BaSrAu4O8 (I-4) was studied in PBE, where its D_calc equals 8.867 g/cm3, its avg. NN distance r_NN equals 2.125 angstrom, its cell length a equals 6.435 angstrom, its length of lattice vector c equals 10.32 angstrom, its average distance d_avg from Ba to the 8 nearest atoms equals 2.781 angstrom and its average distance d_avg from Sr to the 8 nearest atoms equals 2.681 angstrom.
Within r²SCAN, a neutral Y vacancy in YB4 (P4/mbm) (Y-rich environment, 40 atoms per supercell) is found to have an E_f of 4.67 eV.
Within PBEsol, a (0001)-oriented surface of Ag3Cd (P63/mmc) (7.2 Å slab) is found to have an avg. NN distance r_NN of 2.888 angstrom, a distance between the top and bottom atomic planes of the slab of 5.065 angstrom and a separation of the closest pair of atoms of 2.884 angstrom.
Within PBEsol, SnC (P63mc) is found to have a calculated widest DOS gap near the Fermi level E_F of 0.834 eV and a calculated electronic gap between occupied and empty levels of 0.834 eV.
A neutral Cu vacancy in Ba2LaCu2TaO8 (P4/mmm) (28-atom supercell, elemental reference states) was studied in r²SCAN, where its E_f equals 1.77 eV.
Within WC, a (11-20)-oriented surface of wurtzite GaP (7.8 Å slab) is found to have a calculated direct gap E_g,dir of 1.979 eV. In the lab, GaP (wurtzite, P63mc) shows a band gap of 2.13 eV (nanostructure, 4 K).
A neutral Ni vacancy in Heusler TiNi2Al (32-atom supercell, elemental reference states) was studied in MACE-MPA-0 (machine-learned potential), where its E_f equals 1.24 eV.
MgCuZnO3 (P3m1) was studied in r²SCAN, where its magnetic moment equals 0.17 μ_B/atom.
Zn on the Ga site (next to 4 Sb) in Ga2AlAsSb2 (P21) (site fraction 1/8) was studied in PET-MAD-S 1.6 (machine-learned potential), where its ΔE_sub equals 0.36 eV.
A (10-10)-oriented surface of ScGaN2 (R-3m) (3.6 Å slab) was studied in r²SCAN, where its surface energy per unit area equals 1.86 J m⁻².
Within PBEsol, In on the Si site in willemite-II Si3N4 (site fraction 1/12) (remark: doubtful) is found to have a net magnetic moment of the simulation cell (spin only) of 0.000 μ_B and a largest atomic spin magnetic moment of 0.000 μ_B.
Ga substituting for Sn in 1T-SnSe2 (P-3m1) (1 in 9) was studied in r2SCAN+D3(BJ) (remark: doubtful: the moment doesn't fit the electron count, so bands are partly filled on this k-mesh), where its net magnetic moment of the simulation cell (spin only) equals 0.744 μ_B and its largest atomic spin magnetic moment equals 0.081 μ_B.
A (001)-oriented film of HfO2 (~10 Å thick) was studied in HSE06@PBE, where its ionization potential (IP) equals 7.09 eV.
Cd on the Mg site in Ca2Mg3In (R-3m) (site fraction 1/12) was studied in PET-MAD-S 1.6 (machine-learned potential), where its ΔE_sub equals -0.39 eV.
A (001)-oriented surface of NiCu4 (C2/m) (16.3 Å slab) was studied in PET-OMat-S (machine-learned potential), where its surface energy per unit area equals 1.68 J m⁻².
Within PBE, a neutral H interstitial in ZrTa2C3 (P-3m1) (24-atom cell) is found to have a density of states within about 0.4 eV of the Fermi energy of 0.293 states/eV per atom.
NaAlF4 (Cmcm) was studied in r²SCAN, where its calculated band gap equals 7.76 eV.
A (110)-oriented surface of AuGa2 (Fm-3m) (4.4 Å slab) was studied in PBE, where its avg. NN distance r_NN equals 2.676 angstrom, its distance between the top and bottom atomic planes of the slab equals 2.230 angstrom and its separation of the closest pair of atoms equals 2.676 angstrom.
A (101)-oriented surface of ThBiSe (P4/nmm) (11.6 Å slab) was studied in r2SCAN+rVV10, where its WF equals 3.99 eV.
SnSi4CGe4 (Imm2) was studied in PBE, where its enthalpy of formation equals 0.25 eV per atom.
A (11-20)-oriented surface of TaWN2 (P3m1) (7.5 Å slab) was studied in PBEsol (remark: doubtful: it includes the strain energy of another functional's geometry), where its surface energy per unit area equals 1.56 J m⁻².
A 2D slab of MoSSe (Cm) (2-layer-thick film) was studied in r2SCAN+D3(BJ) (remark: doubtful), where its ionization potential (IP) equals 5.46 eV.
CdHgZn3S5 (R3m) was studied in SevenNet-0 (machine-learned potential), where its enthalpy of formation equals -0.61 eV per atom.
Within PBE, CsCl-type CrFe is found to have a density of states within about 0.4 eV of the Fermi energy of 1.540 states/eV per atom, a spin polarization P close to the Fermi level of 58.25 %, a largest atomic spin magnetic moment of 1.333 μ_B, a polarization-averaged intraband plasma energy of 5.439 eV and a mean ρ_0 × λ over crystal directions of 5.205 10⁻¹⁶ Ω m².
Ge substituting for Al (site 1 of 4) in Mo3Al8 (C2/m) (1 in 24) was studied in PET-MAD-S 1.6 (machine-learned potential), where its ΔE_sub equals 0.64 eV.
Within PBE, a (100)-oriented surface of VCrPt4 (C2/m) (4.2 Å slab) (remark: not the ground state) is found to have a magnetic moment of 0.67 μ_B/atom.
Within PBE, a (11-20)-oriented surface of CuPt-ordered InGaAs2 (R3m) (6.2 Å slab) is found to have an electron affinity (EA) of 4.35 eV.
In on the Zn site (site 2 of 2) in MgZn2O3 (R3) (site fraction 1/8) was studied in PBEsol, where its ΔE_sub equals 1.03 eV.
Within PBE, Pb2GeSi3N8 (Pm) is found to have an effective mass of electrons of 0.31 m_e.
The (0001) surface of CaMg2Bi2 (P-3m1) (22.8 Å film) was studied in PW91, where its calculated band gap equals 0.64 eV.
Within PET-OMAD-S (machine-learned potential), a (010)-oriented surface of AgAu2 (Immm) (10.2 Å slab) is found to have a surface energy per unit area of 1.18 J m⁻².
Within LDA, a 2D slab of 2H-WSSe (3-layer-thick film) (remark: doubtful) is found to have an electron affinity (EA) of 3.32 eV.